DFT results

Formula	Space group	System	Method	Bulk modulus [GPa]	observed
trigonal MgZn2S3	P3m1	-	r2SCAN	71	-
VW3CN3	P3m1	-	PET-MAD-S 1.6 (machine-learned potential)	314	-
orthorhombic W2MoO9	Cmmm	-	PBEsol	180	-
hexagonal AlBNSb	P-6m2	-	PET-MAD-S 1.6+D3(BJ) (machine-learned potential)	72	-
orthorhombic TaTi3Si4	Pmmm	-	PET-MAD-S 1.6 (machine-learned potential)	140	-
monoclinic PtCu5	P2/m	-	EAM (force field)	140	-
B2 YZn	Pm-3m	-	PBE	60	bulk modulus = 64.2 GPa (single crystal, from single-crystal elastic constants)
orthorhombic PNbAs2I2	Imm2	-	PET-OMAD-S (machine-learned potential)	20	-
tetragonal ordered GaP0.5As0.5	P-4m2	at the lattice parameters of In2PAs	GFN1-xTB (tight binding)	28	-
cubic Sr2CuWSe6	Fm-3m	-	PET-OMAD-S (machine-learned potential)	65	-
B1 InN	-	-	GFN1-xTB (tight binding)	124	bulk modulus = 170 GPa
trigonal In2GaScSb4	P3m1	-	MACE-MPA-0+D3(BJ) (machine-learned potential)	46	-
rhombohedral ordered In0.4Ga0.2Al0.4P	R3m	-	PET-MAD-S 1.6+D3(BJ) (machine-learned potential)	75	-
fcc Ir	Fm-3m	-	CHGNet 0.3.0 (machine-learned potential)	351	bulk modulus = 355 GPa
monoclinic Mg2Sn2SiO8	C2/m	-	MACE-MPA-0 (machine-learned potential)	105	-
In3Al2As4Sb	Cm	-	PET-OMAD-S (machine-learned potential)	55	-